Computed values

Q: What does r²SCAN give for MnTe2 (Pa-3) (remark: doubtful: it includes the strain energy of another functional's geometry)?
A: The formation energy is -0.27 eV per atom.
In experiments on it, the formation enthalpy is -125 kJ/mol (at 298 K, from electromotive forces at 300–450 K).